Calculated properties

Compound & Symmetry & Case & Theory & Remark & Result & measured \\
\hline
Al2 In4 P3 Sb3 & P3m1, #156 & +2.25% uniaxial strain parallel to [0001] & r²SCAN & - & mean atomic volume 28.8 Å³ per atom & - \\
Ni4GeSi3 & R3 & - & revPBE & - & ΔE$_f$ -0.30 eV per atom & - \\
C2 Si1 W1 & P6$_3$mc, #186 & -1.2% (10-10) biaxial strain & GGA-PBEsol & - & average DOS within approximately ±0.2 eV of the Fermi level 0.455 states/eV per atom & - \\
beta-AgLi & Pm-3m, #221 & - & PBEsol+D3(BJ) & - & K$_0$ 63 GPa & - \\
LiGaC & P63/mmc & - & MS2 & - & single-crystal elastic constant C13 16.35 GPa; single-crystal elastic constant C33 52.55 GPa; single-crystal elastic constant C44 28.22 GPa; Poisson's ratio ν$_H$ in the Hill approximation 0.273; longitudinal wave velocity of the polycrystalline aggregate 5.903 km/s; transverse sound velocity v$_t$ of the polycrystalline aggregate 3.299 km/s & - \\
In1 N1 & P6$_3$/mmc, #194 & - & GGA-PBEsol & - & mean atomic volume 12.9 Å³ per atom & In1 N1 (P63mc): volume = 15.39 Å³/atom (diffraction) \\
B6N5P & P-62m & - & HSE06@PBE & - & computed E$_g$ 1.87 eV & - \\
C1 Cl2 P2 Sr2 & C2/m, #12 & -3% (001) biaxial strain & GGA-PBE & - & longest P–X distance (X = first-shell neighbor) 1.643 Å; (001) out-of-plane strain 3.693 % & - \\
KH3F4 & R-3c & +4.5% uniaxial strain along [1-100] & PBE+D4 & doubtful & directionally averaged hole effective mass (harmonic mean) 7.468 mₑ & - \\
Mg1 N2 Sn1 & P3m1, #156 & - & GGA-PBEsol & - & K$_0$ 123 GPa & - \\
hcp Ag & P63/mmc & - & GFN1-xTB (tight binding) & without LO-TO splitting & highest phonon wavenumber at q = 0 (without LO–TO splitting) 164 1/cm & - \\
NaLuS2 & R-3m & +4.5% uniaxial strain along [1-100] & PET-MAD-S 1.6+D3(BJ) (machine-learned potential) & - & mean atomic volume 21.6 Å³ per atom & unstrained NaLuS2 (R-3m): volume = 21.69 Å³/atom (300 K, diffraction) \\
HgZnSe2 & R3m & +2% biaxial strain in the (0001) plane & PBEsol+D3(BJ) & - & elastic strain energy 5.242 meV per atom; average in-plane stress (σ$_{xx}$ + σ$_{yy}$)/2 (tensile > 0) 1.721 GPa & - \\
alpha-Si$_3$N$_4$ & - & -3% biaxial (0001) strain at constant perpendicular cell length & GFN1-xTB (tight binding) & - & electron band mass 1.00 mₑ & Si3N4 (amorphous): electron mass = 0.5 m_e (film, approximate value) \\
Hf1 N4 Ti3 & P4/mmm, #123 & +1% biaxial (001) strain at constant perpendicular cell length & GGA-PBE & - & average DOS within approximately ±0.2 eV of the Fermi level 0.436 states/eV per atom; elastic strain energy 4.029 meV per atom; average in-plane stress (σ$_{xx}$ + σ$_{yy}$)/2 (tensile > 0) 6.472 GPa & - \\
Ge1 O1 P4 Se1 Si3 & P1, #1 & - & GGA-PBEsol & - & ΔE$_f$ -0.44 eV per atom & - \\
ScPb2TaO6 & Pmm2 & +2% uniaxial strain along [001], other dimensions held & HSEsol & - & computed E$_g$ 3.61 eV & - \\
Co4 Ni1 Si10 & C2/m, #12 & uniaxially strained by +1.6% along [001], zero transverse strain & GGA-PBE & - & computed E$_g$ 0.00 eV & - \\
Nb2 O8 Ta1 V1 & Cmm2, #35 & -0.5% (001) biaxial strain & r²SCAN & - & average DOS within approximately ±0.4 eV of the Fermi level 0.305 states/eV per atom; spin polarisation in the vicinity of the Fermi level 71.68 %; maximum atom-resolved spin moment 2.302 μ_B; elastic strain energy 0.700 meV per atom; average in-plane stress (σ$_{xx}$ + σ$_{yy}$)/2 (tensile > 0) -1.733 GPa & - \\
Mn1 Ni2 Pd1 & Pmmm, #47 & - & r²SCAN & - & average DOS within approximately ±0.4 eV of the Fermi level 0.963 states/eV per atom; maximum atom-resolved spin moment 3.551 μ_B & - \\
Ag2 Al1 Co1 & P3m1, #156 & pressure: 10 GPa & GGA-PBE & doubtful & net magnetization 0.22 μ_B/atom & - \\
Lu1 Mg1 Os1 Y1 & F-43m, #216 & -0.8% uniaxial strain parallel to [110] & PET-OMat-S (machine-learned potential) & - & elastic strain energy 0.334 meV per atom; tension-positive uniaxial stress -0.617 GPa & - \\
Cd3 Se2 Sn1 Te2 & P4mm, #99 & - & optB88-vdW & - & average DOS within approximately ±0.2 eV of the Fermi level 0.268 states/eV per atom & - \\
Mo1 Re1 S4 & - & 2D form, in-plane strain: +1.6%, biaxial & GGA-PBE & - & lowest ω$_{opt}$(Γ) (< 0 if imaginary) 121.6 1/cm & - \\
Pb2 S1 Te1 & R-3m, #166 & - & GGA-PBEsol & - & mean atomic volume 29.2 Å³ per atom & - \\
N8 Si3 Zr3 & R-3m, #166 & - & GGA-PBEsol & - & ΔE$_f$ -1.10 eV per atom & - \\
O3 Sc2 & C2/m, #12 & pressure: 4 GPa & LAK & doubtful: it includes the strain energy of another functional's geometry & H − H(R-3c) 56.58 meV per atom & - \\
Ca1 O6 Pb1 Ti2 & P4/mmm, #123 & - & GGA-PBE & - & directionally averaged hole effective mass (harmonic mean) 0.488 mₑ & - \\
Fe2 O6 Pb1 Zr1 & R3, #146 & +2% uniaxial strain parallel to [0001] & GGA-PBEsol & - & maximum atom-resolved spin moment 3.713 μ_B & - \\
O2 Ti1 & P2$_1$/c, #14 & using the HfO$_2$ cell parameters & GW (G₀W₀@PBEsol) & - & computed E$_g$ 4.16 eV & unstrained O2 Ti1 (anatase, I41/amd): band gap = 3.2 eV \\
Mn1 Se1 & - & 2D form, using the FeSe cell parameters & LDA & doubtful & average DOS within approximately ±0.2 eV of the Fermi level 0.589 states/eV per atom; spin polarisation in the vicinity of the Fermi level -5.07 % & - \\
Zn6B2C3O3 & Pmm2 & - & GGA-PBE & - & average DOS within approximately ±0.4 eV of the Fermi level 0.184 states/eV per atom & - \\